Computed values

According to r²SCAN, B4PAsSb2 (space group Pmm2) (at 3 GPa) has a volume of 14.9 Å³ per atom.
According to optB88-vdW, MoZrN (space group P4/nmm, no. 129) has a volume of 13.7 Å³ per atom.
At the r²SCAN level, scheelite erbium orthovanadate shows a volume of 11.6 Å³ per atom. When ErVO4 (I41/amd) is measured, the volume is 13.17 Å³/atom (diffraction).
At the HSE level, PtCaGeSi$_{2}$ (space group Fmm2, no. 42) shows a volume of 18.3 Å³ per atom.
At the PET-OMat-S (machine-learned potential) level, VAl$_{3}$Fe$_{6}$Si$_{2}$ (space group Cmmm, no. 65) (+0.8% [001] uniaxial strain) shows a volume of 11.3 Å³ per atom.
According to r²SCAN, Zn$_{2}$Ni$_{2}$LaMg (space group P-3m1, no. 164) has a volume of 17.6 Å³ per atom.
At the r²SCAN level, AlAu$_{2}$ (space group P2$_{1}$/m, no. 11) shows a volume of 17.3 Å³ per atom.
At the HSE level, SrZnInCdGa (space group C2) shows a volume of 24.2 Å³ per atom.
According to MACE-MPA-0+D3(BJ) (machine-learned potential), diphosphorus triselenide (P$_{2}$Se$_{3}$) (space group P-3m1, no. 164) has a volume of 21.0 Å³ per atom.
At the MACE-MPA-0 (machine-learned potential) level, TaOs2In (space group Fm-3m) shows a volume of 16.2 Å³ per atom.
According to PET-OMat-S (machine-learned potential), ZrGe$_{3}$Si$_{2}$N$_{8}$ (space group R-3m, no. 166) has a volume of 10.3 Å³ per atom.
According to r²SCAN, scandium monosulfide (ScS) (space group P6$_{3}$/mmc, no. 194) has a volume of 18.1 Å³ per atom. In experiments on ScS (Fm-3m), the volume is 17.23 Å³/atom (diffraction).
At the HSEsol level, PtPdBr$_{6}$ (space group R-3, no. 148) shows a volume of 24.4 Å³ per atom.
At the HSE level, Y2AlN3 (space group Immm) shows a volume of 12.6 Å³ per atom.
According to SevenNet-l3i5 (machine-learned potential), palladium dioxide (PdO$_{2}$) (space group Pa-3, no. 205) has a volume of 11.7 Å³ per atom.
According to r²SCAN+SOC, Zr6Al2GaC3 (space group C2/m) (-2% biaxial strain in the (001) plane) has a volume of 16.7 Å³ per atom.
According to r²SCAN, Sn$_{3}$AgAu$_{4}$ (space group Pmm2, no. 25) (-1% [001] uniaxial strain) has a volume of 22.2 Å³ per atom.
According to GGA-PBEsol, Si$_{2}$CN$_{4}$ (space group Aea2, no. 41) (-2.4% [100] uniaxial strain) has a volume of 13.1 Å³ per atom.
At the r²SCAN level, Al$_{2}$AgAu$_{2}$Mg (space group P-3m1, no. 164) shows a volume of 16.8 Å³ per atom.
At the r²SCAN+SOC level, ZrNi6Al (space group P4/mmm) (at 16 GPa) shows a volume of 11.1 Å³ per atom.
According to PET-OMat-S (machine-learned potential), Sc2Ag3 (space group I4/mmm) has a volume of 19.6 Å³ per atom.
At the GGA-PBEsol level, Ga$_{2}$Ni$_{2}$YC (space group P4/mmm, no. 123) shows a volume of 13.4 Å³ per atom.
According to MACE-MPA-0 (machine-learned potential), GaAg$_{2}$SrSi (space group C2, no. 5) has a volume of 21.8 Å³ per atom.
According to r²SCAN, NaHClBr (space group Cm, no. 8) ((100) biaxial strain, ε = +0.75%) has a volume of 25.7 Å³ per atom.
At the PET-OMAD-S (machine-learned potential) level, ordered BaHf$_{0.5}$Zr$_{0.5}$N$_{2}$ (space group I-4, no. 82) shows a volume of 18.9 Å³ per atom.
At the GGA-PBEsol level, ordered SnSb$_{0.5}$As$_{2.5}$ (space group Fmm2, no. 42) shows a volume of 23.1 Å³ per atom.
At the HSE level, Pb2Ti3O8 (space group C2/m) shows a volume of 14.2 Å³ per atom.
According to DFT-LDA, chalcostibite copper antimony disulfide has a volume of 19.6 Å³ per atom. When it is measured, the volume is 20.70 Å³/atom (diffraction).
According to OFR2, Hf4CN3 (space group I4/mmm) has a volume of 11.6 Å³ per atom.
At the r²SCAN level, GaInZnTe$_{4}$ (space group I-4, no. 82) shows a volume of 32.5 Å³ per atom.
According to PET-OMat-S+D3(BJ) (machine-learned potential), GaS (space group R-3m) has a volume of 21.5 Å³ per atom. Experiment gives GaS (P63/mmc) a volume of 21.57 Å³/atom (diffraction).
According to r²SCAN, titanium orthosilicate (TiSiO$_{4}$) (space group I4$_{1}$/amd, no. 141) has a volume of 9.7 Å³ per atom.